* B2 RuTi: PBE bulk modulus 215 GPa
* monoclinic yttrium oxide (Y2O3) (P21/m), (010) plane strained biaxially by +1.5%: PBEsol atomic volume 14 Å^3/atom; vs experiment: unstrained Y2O3 (Ia-3): volume 15.07 Å³/atom (298 K, diffraction)
* cubic AgCuNiBi intermetallic (F-43m): PBEsol minimum optical phonon frequency ω_min at the Γ point (imaginary modes negative) 85.13 1/cm
* ω-Ti: EAM (force field) minimum optical phonon frequency ω_min at the Γ point (imaginary modes negative) -91.21 1/cm
* orthorhombic Fe2Co3PtNi2 intermetallic (Pmmm), (001) plane strained biaxially by -2%: EAM (force field) strain energy 3.907 meV/atom, mean in-plane stress (negative in compression) -2.990 GPa
* CsBa2AsBr2 (P-6m2), +1.5% biaxial strain in the (0001) plane: PBE (remark: doubtful) average ε∞ 4.739
* ordered Hf0.75Zr0.25Se2, 2D sheet, +0.75% equibiaxial in-plane strain: PBE average distance from each atom to its closest neighbor 2.692 Å, distance between the outermost atomic planes 3.127 Å, shortest Hf–neighbor distance in the first coordination shell 2.690 Å, longest Hf bond length in the first coordination shell 2.694 Å
* monoclinic barium tin sulfide (BaSnS2) (P21/c): r2SCAN theoretical bandgap energy 2.0 eV; vs experiment: band gap 2.4 eV (monoclinic)
* Ga3Al3P2As4 (P3m1), +2.25% shear strain between [1-100] and [0001]: PBEsol directionally averaged hole effective mass (harmonic mean) 0.194 m_0, strain energy 1.187 meV/atom, shear component of the stress tensor 0.770 GPa
* trigonal zinc indium sulfide (Zn3In2S6) (P3m1), +2.25% strain applied along the [1-100] axis: r2SCAN+D3(BJ) atomic volume 21 Å^3/atom; vs experiment: unstrained Zn3In2S6 (P3m1): volume 22.29 Å³/atom (diffraction)
* Pt (Fm-3m): PBEsol atomic volume 15 Å^3/atom; vs experiment: volume 15.09 Å³/atom (diffraction)
* rhombohedral zinc nickel oxide (ZnNiO2) (R-3m), lattice fixed to that of CdNiO2: PBEsol net magnetic moment μ 0.5 μ_B/atom